First-principles data

HISS run on V4MoMn5 [P4/mmm], (101) facet, film thickness 11.2 Å finished: computed energy gap = 0.00 eV
HSEsol run on Pb2SeTe [R3m], (11-20) facet, film thickness 4.3 Å finished: computed energy gap = 1.64 eV; vs experimental value: bulk PbSe0.5Te0.5 (alloy, Fm-3m): band gap = 0.3 eV (300 K, optical gap)
HSE06 hybrid DFT run on MgRh2Zn3 [P21/m], (010) facet, film thickness 8.1 Å finished: computed energy gap = 0.00 eV
HISS run on TaNi3 [R-3m], (0001) surface, 19.2 Å film finished: computed energy gap = 0.00 eV
rev-vdW-DF2 run on ZrTi2SnSe8 [P2] finished: computed energy gap = 0.00 eV
r2SCAN-L run on Ba2NiO4 [Fmmm] finished: computed energy gap = 0.00 eV
HSE06 hybrid DFT run on La3Ru2Cu4 [C2/m], (010) facet, film thickness 6.3 Å finished: computed energy gap = 0.00 eV
mTASK run on Ag2GeS2Se [Cmc21] finished: computed energy gap = 1.46 eV
DFT (PBEsol) run on Co2Ge3O8 [C2/m], (110) surface, 14.7 Å film (remark: doubtful: the gap is so narrow that the bands may be crossed or inverted) finished: computed energy gap = 0.11 eV
HSE06 hybrid DFT run on Zn2GeTe4 [I-42m], (101) facet, film thickness 21.3 Å finished: computed energy gap = 1.53 eV
HSE12s+SOC run on Lu2ZrO5, (001) slab, around 11 Å in thickness, indices relative to the ordered structure's axes finished: computed energy gap = 4.71 eV
HSE06 hybrid DFT run on Ge3Se2Te [P21/m], (010) facet, film thickness 4.0 Å finished: computed energy gap = 1.92 eV